As measured, CuCo2S4 (Fd-3m) has a volume of 15.14 Å³/atom (diffraction). We ran PBEsol on spinel CuCo2S4 and found that its atomic volume is 14.6 A^3/atom.
When Ce1 La1 Te6 in Amm2 is calculated with PBE+D3(BJ), the atomic volume is 30.5 A^3/atom.
When Cd1 S4 Zn3 in P-43m is calculated with MACE-MPA-0 (machine-learned potential), the atomic volume is 21.6 A^3/atom.
When Ca1 O3 Zr1 (Pm-3m) is measured, the volume is 12.99 Å³/atom (diffraction). When Ca1 O3 Zr1 in P3m1 is calculated with LDA, the atomic volume is 12.1 A^3/atom.
When Co1 Cu1 Ni1 in I4mm is calculated with PBEsol, the atomic volume is 10.7 A^3/atom.
In experiments on Ga1 S1 (P63/mmc), the volume is 21.57 Å³/atom (diffraction). When Ga1 S1 in P-6m2 is calculated with r²SCAN+D3(BJ), the atomic volume is 21.4 A^3/atom.
We ran PBEsol on O4 Ti1 W1 in Imm2 and found that its atomic volume is 16.0 A^3/atom.
When C3 Hf2 N2 Nb1 Ti2 in Imm2 is calculated with SevenNet-0 (machine-learned potential), the atomic volume is 11.2 A^3/atom.